Calculated properties

According to HSE06, Ti₄GeN₂ (Cmcm) has a DOS near EF (about ±0.4 eV) of 0.357 states/eV per atom.
According to HSE06, the InAu₂Lu₂(100) surface (P4/mbm) (slab thickness = 7.7 Å) (remark: doubtful) has a DOS near EF (about ±0.2 eV) of 0.549 states/eV per atom.
According to HSE12s, TiCrP (P-62m) has an atomic volume of 12.3 Å³/atom. When it is measured, the volume is 12.96 Å³/atom (diffraction).
At the r2SCAN level, Mg-site Ge in bridgmanite (MgSiO₃) (Pnma) (1 out of 8) shows a substitutional energy of 6.22 eV.